Computed values

* K$_2$ZnSe$_2$ (Ibam): r2SCAN lowest optical phonon at the zone centre (negative if imaginary) 65.20 cm⁻¹
* VO$_2$ (P6$_3$/mmc): r²SCAN+D3(BJ) volume 10 Å³ per atom; vs experiment: VO2 (P21/c): volume 9.84 Å³/atom (diffraction)